{"compound": "triclinic Cu1 Mn1 O2", "space_group": "P-1", "system": "+0.5% [100] uniaxial strain", "method": "PBEsol+U", "magnetic moment [Bohr magnetons per atom]": 0.0}
{"compound": "trigonal Re1 S3 Se1 W1", "space_group": "P3m1", "method": "HSE06+D3(BJ)", "magnetic moment [Bohr magnetons per atom]": 0.1}
{"compound": "rhombohedral Ga1 Mg2 Ni1 O6", "space_group": "R3", "method": "SCAN", "magnetic moment [Bohr magnetons per atom]": 0.1}
{"compound": "tetragonal Ag1 Co5 Cu1", "space_group": "I4mm", "method": "PBEsol", "magnetic moment [Bohr magnetons per atom]": 1.2}
{"compound": "Ca2CoO3", "space_group": "C2/m", "method": "HSE06", "remark": "not the ground state", "magnetic moment [Bohr magnetons per atom]": 0.0}
{"compound": "hexagonal Ga1 Mn6 Pb5 Zr1", "space_group": "P-6m2", "method": "PBEsol", "remark": "not the ground state", "magnetic moment [Bohr magnetons per atom]": 1.0}
{"compound": "tetragonal Cr2 La3 N6", "space_group": "I4/mmm", "system": "spins antiparallel between neighbouring (100) planes", "method": "AM05", "magnetic moment [Bohr magnetons per atom]": 0.0}
{"compound": "MnPt", "space_group": "Amm2", "method": "PBEsol", "remark": "not the ground state", "magnetic moment [Bohr magnetons per atom]": 1.9}
{"compound": "tetragonal Co2 Mn2 Y1", "space_group": "I4/mmm", "method": "PBEsol", "remark": "doubtful", "magnetic moment [Bohr magnetons per atom]": 0.0}
{"compound": "TaTiV2Pd12", "space_group": "I4/mmm", "method": "LDA", "magnetic moment [Bohr magnetons per atom]": 0.2}
{"compound": "tetragonal Co1 Pt1", "space_group": "P4/nmm", "method": "LDA", "magnetic moment [Bohr magnetons per atom]": 1.0, "measured": "Co1 Pt1 (CuAu type, P4/mmm): saturation moment per atom = 1 μB (0 K, ordered state)"}
{"compound": "monoclinic F2 H4 Mn1 O2", "space_group": "C2/m", "system": "in the unit cell of H4CuO2F2", "method": "rev-vdW-DF2", "magnetic moment [Bohr magnetons per atom]": 0.6}
{"compound": "tetragonal F4 Gd3 S2", "space_group": "I4/mmm", "system": "+3% [001] uniaxial strain", "method": "WC", "magnetic moment [Bohr magnetons per atom]": 2.3}
{"compound": "Np1 O5 Se1", "system": "two-dimensional crystal", "method": "r2SCAN", "magnetic moment [Bohr magnetons per atom]": 0.1}
{"compound": "monoclinic As1 Cr1 S2", "space_group": "C2/m", "method": "PBEsol", "remark": "doubtful: it relaxed to a cell whose proportions differ from the given one's by over 8%", "magnetic moment [Bohr magnetons per atom]": 0.0}
{"compound": "tetragonal Cr1 In1 Pt2", "space_group": "P4/mmm", "method": "HSE06", "remark": "doubtful: the run may have ended in a false, metastable or unconverged electronic or spin state", "magnetic moment [Bohr magnetons per atom]": 0.0}
{"compound": "cubic cobalt metal", "space_group": "Fm-3m", "system": "all spins aligned parallel", "method": "HSE06", "magnetic moment [Bohr magnetons per atom]": 1.8, "measured": "Co (fcc, Fm-3m): saturation moment per atom = 1.739 μB"}
{"compound": "orthorhombic Cu2 Fe3 Ir3", "space_group": "Cmmm", "method": "HSE06", "magnetic moment [Bohr magnetons per atom]": 1.6}
{"compound": "tetragonal Fe3 Hf4 Mn1", "space_group": "P4/mmm", "system": "P = 2 GPa", "method": "LDA", "magnetic moment [Bohr magnetons per atom]": 0.0}
{"compound": "CoPt3", "space_group": "Pm-3m", "method": "r2SCAN+rVV10", "remark": "doubtful: the run may have ended in a false, metastable or unconverged electronic or spin state", "magnetic moment [Bohr magnetons per atom]": 0.8, "measured": "saturation moment per atom = 0.7 μB"}
{"compound": "cubic Co4 Nb1 Pt1", "space_group": "F-43m", "method": "PBEsol", "magnetic moment [Bohr magnetons per atom]": 0.8}
{"compound": "cubic C4 Cr3 Nb1", "space_group": "Pm-3m", "system": "-3% isotropic strain within the (001) plane", "method": "r2SCAN", "magnetic moment [Bohr magnetons per atom]": 0.8}
{"compound": "monoclinic Fe1 Pt5", "space_group": "C2/m", "method": "r2SCAN", "magnetic moment [Bohr magnetons per atom]": 0.8}
{"compound": "cubic Cr1 O6 Pb1 Sn1 Sr1", "space_group": "F-43m", "system": "in the unit cell of BaSrCrSnO6", "method": "PBEsol", "magnetic moment [Bohr magnetons per atom]": 0.2}
{"compound": "monoclinic As2 Cs1 O7 V1", "space_group": "C2", "system": "+4.5% isotropic strain within the (010) plane", "method": "vdW-DF-cx", "magnetic moment [Bohr magnetons per atom]": 0.2}
{"compound": "tetragonal Fe1 Ru6 W1", "space_group": "P4/mmm", "system": "strained +3.38% in shear between [001] and [110]", "method": "PBEsol", "remark": "not the ground state", "magnetic moment [Bohr magnetons per atom]": 0.0}
{"compound": "MnFe4Pt3Pd4", "space_group": "Pmmm", "method": "r2SCAN", "remark": "not the ground state", "magnetic moment [Bohr magnetons per atom]": 1.6}
{"compound": "tetragonal Al2 Ir1 Mn2 Pt1 Zn2", "space_group": "P-4m2", "method": "r2SCAN", "magnetic moment [Bohr magnetons per atom]": 0.9}
{"compound": "tetragonal Co4 Cu2 Ni1 Rh1", "space_group": "P4/mmm", "method": "HLE17", "magnetic moment [Bohr magnetons per atom]": 1.0}
{"compound": "tetragonal Fe5 Si3 U1", "space_group": "P4/mmm", "method": "rev-vdW-DF2", "remark": "doubtful", "magnetic moment [Bohr magnetons per atom]": 0.3}
{"compound": "tetragonal Fe7 Pt1", "space_group": "I4/mmm", "method": "PBEsol", "magnetic moment [Bohr magnetons per atom]": 2.3}
{"compound": "cubic Co1 Mg1 Ru1 Zr1", "space_group": "F-43m", "system": "in the unit cell of ZrRuCoAl", "method": "AM05", "magnetic moment [Bohr magnetons per atom]": 0.0}